Simulation summary

At the PBEsol level, Ge₅SiN₈ in Pm, no. 6 (under biaxial strain of +1% in the (100) plane) shows an elastic strain energy of 2.642 meV atom⁻¹ and a mean in-plane stress (negative in compression) of 3.467 GPa.

At the r²SCAN level, hcp zinc metal (under biaxial strain of +2.25% in the (112̄0) plane) (remark: doubtful) shows an elastic strain energy of 7.260 meV atom⁻¹.

At the PBE level, Ga₂AlAs₂Sb in P3m1, no. 156 shows a cell volume per atom of 26 Å³/atom.

At the PBE level, TaPt₃SSe₇ in P3m1, no. 156 (remark: doubtful: it includes the strain energy of another functional's geometry) shows a formation energy of -0.5 eV per atom.

According to PBE+U, KSbCrO₄ in R3̄, no. 148 has a unit cell dimension a of 5.395 Å and a c-axis length of 28.39 Å.

According to CHGNet 0.3.0 (machine-learned potential), CsScMo2O8 in P-3m1 (remark: without LO-TO splitting) has an ω_max(Γ) of 932 cm⁻¹.

According to PBEsol, PbCdS₂O₆ in Pm, no. 6 (under biaxial strain of +0.75% in the (001) plane) has a calculated E_gap of 2.5 eV.

According to GLLB-SC, Ga₄AlP₅ in Imm2, no. 44 has an electron effective mass of 0.34 m_0.

According to LDA, Ba₂TiMoO₆ in Fm3̄m, no. 225 has a near-Fermi-level density of states (DOS, window half-width ≈ 0.2 eV) of 0.346 states/eV per atom.

At the r²SCAN level, HgZn₃Se₂Te₂ in Pmm2, no. 25 (under biaxial strain of -0.5% in the (001) plane) shows an elastic strain energy of 0.301 meV atom⁻¹ and a mean in-plane stress (negative in compression) of -0.319 GPa.

At the r²SCAN level, PbMg2Se3 in P-3m1 shows a cell volume per atom of 23 Å³/atom.

According to rSCAN, CuCo₅Te₈ in F4̄3m, no. 216 has a near-Fermi-level density of states (DOS, window half-width ≈ 0.4 eV) of 0.453 states/eV per atom.

At the GW (G0W0 from PBE) level, Li₂AsPS₆ in Cm, no. 8 (under biaxial strain of +1% in the (100) plane) shows a calculated minimum direct energy gap of 3.241 eV.

According to PBEsol, Ga₂AlAsSb₂ in P3m1, no. 156 has a compression modulus of 57 GPa.

At the EAM (force field) level, WMo₂ in P3̄m1, no. 164 (under uniaxial strain of -1.2% in the [0001] direction) shows a cell volume per atom of 16 Å³/atom.

According to HSE06, Mg₂TiGeO₆ in R3, no. 146 (using the Mg₂SnGeO₆ cell parameters) has a calculated E_gap of 4.6 eV.

At the PBE+D3(BJ) level, NbWS₄ in P6̄m2, no. 187 (under biaxial strain of +3% in the (0001) plane) shows a lattice strain perpendicular to the (0001) planes of -0.679 %.

At the PBEsol level, InAl₂GaO₆ in R3, no. 146 shows a cell volume per atom of 10 Å³/atom.

At the PBE level, Ga₄SbAs₃ in P4̄3m, no. 215 (remark: doubtful) shows an estimated Vickers hardness (empirical correlation) of 5.013 GPa, a polycrystalline P-wave velocity of 4.458 km/s, a shear sound speed (polycrystalline) of 2.552 km/s and an elastic-constant Debye temperature TD of 286.9 K.

According to PBE, TiZr₃O₈ in I4/mmm, no. 139 (remark: doubtful) has a hole effective mass mh* harmonically averaged over directions of 0.675 m_0.

At the WC level, a two-dimensional crystal of Pb₂SSe (in-plane strain: -0.75%, biaxial) (remark: doubtful) shows a VBM depth below vacuum of 4.3 eV.

According to MACE-MPA-0 (machine-learned potential), Co₂PBr in P6̄m2, no. 187 (under biaxial strain of -0.5% in the (0001) plane) has a lowest zone-centre optic mode frequency (negative when imaginary) of 58.17 cm⁻¹.

At the r²SCAN level, a two-dimensional crystal of MoReS₄ shows a near-Fermi-level density of states (DOS, window half-width ≈ 0.2 eV) of 0.548 states/eV per atom.

At the SevenNet-l3i5 (machine-learned potential) level, Ca₃AsN in Pm3̄m, no. 221 shows a cell volume per atom of 22 Å³/atom. Measurements on Ca3AsN (Pnma) find a volume of 21.54 Å³/atom (diffraction).